Formula & Space group & Functional & Average volume per atom [Å³ per atom] & observed \\
\hline
AlTi3 & No. 194 & DFT-PBEsol & 16 & volume = 16.72 Å³/atom (300 K, diffraction) \\